Simulation summary

## HfSeTe [Immm], at 4.5 GPa
rVV10 results
near-Fermi-level density of states (DOS, window half-width ≈ 0.2 eV): 0.077 states/eV per atom

## trigonal MoReS4 [#164]
rev-vdW-DF2 results
volume per atom: 18 Å³/atom

## monoclinic KAuCdS2 [#13]
vdW-DF results
hole conductivity effective mass (directional harmonic mean): 0.967 mₑ

## monoclinic Sn3GeS4Se4 [#10]
r²SCAN+D3(BJ) results
remark: doubtful
electron effective mass: 0.49 mₑ

## orthorhombic copper(I) dicyanamide [#63], -1% uniaxial deformation along [001]
r²SCAN+D3(BJ) results
remark: doubtful: it relaxed to a cell whose proportions differ from the given one's by over 8%
electron effective mass: 0.37 mₑ

## rhombohedral BaZn2Si [#160]
HSE06 results
E_form: -0.2 eV per atom

## monoclinic HfZr2Pd4As4 [#6]
PBEsol results
E_form: -0.9 eV per atom

## trigonal Pb2CdSnSe4 [#156], keeping the Pb2CdZnSe4 lattice
WC results
theoretical electronic band gap: 0.5 eV

## HfZrTi2Te8 [P2/m]
HSE06+D3(BJ) results
near-Fermi-level density of states (DOS, window half-width ≈ 0.4 eV): 0.250 states/eV per atom

## B2 MoW [Pm-3m]
RPA@PBEsol results
remark: doubtful: it includes the strain energy of another functional's geometry
E_form: 0.0 eV per atom

## trigonal KMgBiI6 [#149], (0001)-plane biaxial strain: +1.5%
HSE06 results
remark: doubtful
electron effective mass: 1.08 mₑ

## PtCu3 [Pmm2]
PBEsol results
near-Fermi-level density of states (DOS, window half-width ≈ 0.2 eV): 0.365 states/eV per atom
average Fermi velocity: 6.013 10⁵ m/s

## triclinic C5H4P2O3Te2 [#2]
rVV10 results
E_form: -0.1 eV per atom

## tetragonal mercury(I) bromide [#139]
r²SCAN+rVV10 results
theoretical electronic band gap: 2.1 eV

## Fr2NaLiSe2 [P-4m2], +3% uniaxial strain along [100]
PET-MAD-S 1.6 (machine-learned potential) results
volume per atom: 33 Å³/atom

## orthorhombic Ga4N3P [#38]
PET-OMat-S (machine-learned potential) results
Debye temperature from elastic wave velocities: 525.3 K

## tetragonal Rb2BaSiSe4 [#121]
PBEsol+D3 results
volume per atom: 34 Å³/atom

## monoclinic Mg2Pb2P3As [#5], keeping the Mg2Sn2P3As lattice
PBEsol results
Hill-averaged shear modulus G_H: 19.39 GPa
Young's modulus E in the Hill approximation: 52.76 GPa
isotropic Poisson ratio (VRH): 0.361
polycrystalline longitudinal sound velocity: 4.158 km/s
transverse elastic wave velocity in the polycrystal: 1.942 km/s

## double perovskite barium zinc tungstate
PBEsol results
isotropic Poisson ratio (VRH): 0.309
polycrystalline longitudinal sound velocity: 5.393 km/s
transverse elastic wave velocity in the polycrystal: 2.833 km/s
Debye temperature from elastic wave velocities: 398.8 K

## orthorhombic Nb5Ni [#65], ε = +2% along [001], all other strain components zero
r2SCAN results
average nearest-neighbor distance: 2.740 Å
d_min(Nb–first shell): 2.739 Å
largest Nb–ligand distance in the first coordination shell: 3.365 Å

## tetragonal Mg4LaAl3 [#123]
LDA results
theoretical electronic band gap: 0.0 eV

## hexagonal Zr3PtNiAgAl3 [#174]
MACE-MPA-0 (machine-learned potential) results
E_form: -0.7 eV per atom

## tetragonal Mn4Fe2GeSi [#115]
PBEsol+SOC results
remark: doubtful
near-Fermi-level density of states (DOS, window half-width ≈ 0.2 eV): 0.399 states/eV per atom
maximum local spin moment: 2.372 Bohr magnetons
largest magnitude of the atomic orbital moment μ_L: 0.009 Bohr magnetons

## monoclinic Pb2Ti4O9F2 [#12], (010)-plane biaxial strain: +1%
r2SCAN results
theoretical electronic band gap: 2.7 eV
observed: unstrained Pb2Ti4O9F2 (C2/m): optical gap = 3.0 eV (at an unstated temperature, by diffuse reflectance spectroscopy)